First-principles data

| crystal | space group | system | theory | atomic volume [Å^3/atom] | experimental value |
|---|---|---|---|---|---|
| Cs2NaInI4 | P2/m | - | r2SCAN | 48 | - |
| tetragonal Ta2Ti2GeSi | No. 99 | - | HSE06 | 16 | - |
| monoclinic Ge2S3 | No. 12 | - | r²SCAN+rVV10 | 19 | - |
| hexagonal MgAg5 | No. 189 | - | PBEsol | 17 | - |
| monoclinic Sc4Ga7Si | No. 8 | - | PBEsol | 18 | - |
| cubic VPtAl | No. 216 | - | PBEsol | 17 | - |
| orthorhombic CaCrOSe | No. 31 | - | PBEsol | 18 | - |
| orthorhombic CuNi3 | No. 69 | - | MS0 | 11 | - |
| tetragonal LaAgMg4In | No. 123 | - | r2SCAN | 25 | - |
| tetragonal ScTiCu | No. 129 | - | HISS | 18 | - |
| orthorhombic lanthanum tantalate | - | -1.5% equibiaxial strain in (100) | HSE06 | 13 | unstrained LaTaO4 (Cmc21): volume = 13.72 Å³/atom (diffraction) |
| rhombohedral GaAlPAs | No. 160 | uniaxial strain ∥ [0001]: -1% | SCAN0 | 21 | - |
| monoclinic CsLiSnBr4Cl2 | No. 5 | -2% equibiaxial strain in (001) | HSE06 | 36 | - |
| La3SnN | Pm-3m | - | BEEF-vdW | 27 | - |
| monoclinic SrSnO3 (strontium stannate) | No. 12 | - | r2SCAN | 15 | SrSnO3 (Pnma): volume = 13.07 Å³/atom (diffraction) |
| tetragonal MgTiGa2 | No. 123 | - | MS2 | 16 | - |